antiperovskite Fe3NSn
functional: PBE
density ρ: 8.45 g/cc
formation energy ΔEcp relative to the most competing phases: 48 meV atom⁻¹
crystal binding energy relative to isolated atoms: 4.64 eV atom⁻¹
N(EF): 1.02 per eV per atom

cesium yttrium zinc selenide CsYZnSe3 (Cmcm, No. 63), element: Cs
functional: PBEsol
lowest PBEsol frequency among zone-center optical phonons and cell-doubling modes: 15 cm⁻¹

BaSn2O5 (Cmmm)
functional: a calculation of effective masses (r2SCAN on HSE06's structure, without spin-orbit coupling)
smallest principal effective mass of holes: 1.62 m₀
effective hole mass mh* along the direction of largest mass: 16.87 m₀
energy separation to the next band at the valence band maximum: 0.46 eV
r2SCAN minimum direct CB1–CB2 splitting near the CBM: 3.22 eV
minimum splitting between the top two valence bands near the VBM: 0.19 eV

potassium iododichloride (Pnnm, No. 58)
functional: r2SCAN+rVV10
calculated Eg^dir: 2.55 eV

Ge3SeS2 (Cmc21)
functional: r2SCAN
remark: without LO-TO splitting
ω_max(Γ): 309 cm⁻¹

CF2Y2 (P-3m1, No. 164)
functional: the Bethe-Salpeter equation (on r2SCAN's bands)
BSE binding energy of the lowest singlet exciton: 0.274 eV
energy of the first bright exciton relative to the lowest singlet exciton: 7 meV
total oscillator strength f_tot of the first bright exciton: 2.88 per nm³
oscillator strength of the first bright exciton along its strongest polarization direction: 4.3 per nm³
exciton singlet–triplet splitting: 55.1 meV

potassium magnesium mercury phosphide KMgHg2P (P4/nmm, No. 129)
functional: r2SCAN+rVV10
formation energy: -0.5 eV atom⁻¹

intermetallic ScNiAl5 (P4/mmm, No. 123)
functional: r2SCAN
lowest principal value of ρe-ph at room temperature from the r2SCAN functional: 7.76 micro-ohm cm
resistivity anisotropy ρ_max/ρ_min (r2SCAN): 2.47
Ziman resistivity ρe-ph at T = 77 K: 0.82 micro-ohm cm
phonon-limited (1/ρ)(dρ/dT) at room temperature from r2SCAN: 0.40 % per K
τ_Drude (300 K, r2SCAN): 19.8 fs
Drude plasma frequency calculated with r2SCAN: 5.06 eV

intermetallic Ni3In2Pb (P6/mmm, No. 191)
functional: r2SCAN+rVV10
formation energy: -0.1 eV atom⁻¹

intermetallic CaZn2Al3 (P6/mmm, No. 191)
functional: r2SCAN
magnetic moment per atom: 0.0 μB per atom

bromargyrite (silver monobromide)
functional: r2SCAN
formation energy: -0.4 eV atom⁻¹
expt.: formation enthalpy -100 kJ/mol (298 K)

gallium sesquiselenide (I-4m2, No. 119)
functional: r2SCAN+rVV10
volume per atom: 26 A^3/atom
expt.: Ga2Se3 (Cc): volume 24.56 Å³/atom (diffraction)